ordered Si0.5Ge0.5 (Cm), +1.6% (001) biaxial strain, out-of-plane dimension fixed by HSE06@PBE → computed band-gap energy 0.91 eV [expt.: Si0.5Ge0.5 (alloy, amorphous): optical gap 1.45 eV (film, hydrogenated a-Si,Ge:H, about 50 at.% Ge, glow discharge, Tauc plot)]
B2 rubidium chloride, -0.5% (110) biaxial strain by HSE06@PBE → computed E_g (direct) 6.544 eV [expt.: unstrained RbCl (NaCl type, Fm-3m): band gap 8.2 eV]
ordered Ba0.5Sr0.5TiO3 (P4mm), ε_[100] = -1.2%, uniaxial by PBE → strain energy E_s 1.199 meV atom⁻¹, axial stress under uniaxial loading (tensile positive) -2.464 GPa
zinc-blende ZnSe (F-43m), ε_[110] = +1.2%, uniaxial by MACE-MPA-0 (machine-learned potential) → average volume per atom 23.9 Å^3/atom [expt.: unstrained ZnSe (F-43m): volume 22.76 Å³/atom (diffraction)]